{"compound": "Ba3Mg2(CO3)4(C2O4)", "space_group": "P-1, No. 2", "method": "r2SCAN meta-GGA", "volume [Å³/atom]": 12.5}
{"compound": "EuCd2", "space_group": "Imma, No. 74", "method": "r2SCAN meta-GGA", "volume [Å³/atom]": 27.4}
{"compound": "Mg3Rh", "space_group": "C2/m, No. 12", "expt.": "Mg3Rh (P63cm): volume 18.62 Å³/atom (diffraction)", "method": "r2SCAN meta-GGA", "volume [Å³/atom]": 18.2}
{"compound": "MgFeO2", "space_group": "I41/amd, No. 141", "method": "r²SCAN+U", "volume [Å³/atom]": 9.9}
{"compound": "EuIr2B2", "space_group": "Fddd", "expt.": "volume 14.99 Å³/atom (diffraction)", "method": "r2SCAN meta-GGA", "volume [Å³/atom]": 15.0}
{"compound": "Ba3FeOsO7", "space_group": "Amm2, No. 38", "method": "r²SCAN+U", "volume [Å³/atom]": 17.5}
{"compound": "YCuSb2", "space_group": "P4/nmm", "method": "r2SCAN meta-GGA", "volume [Å³/atom]": 22.9}
{"compound": "CaC2O5", "space_group": "Fdd2", "method": "DFT (PBE)", "volume [Å³/atom]": 11.9}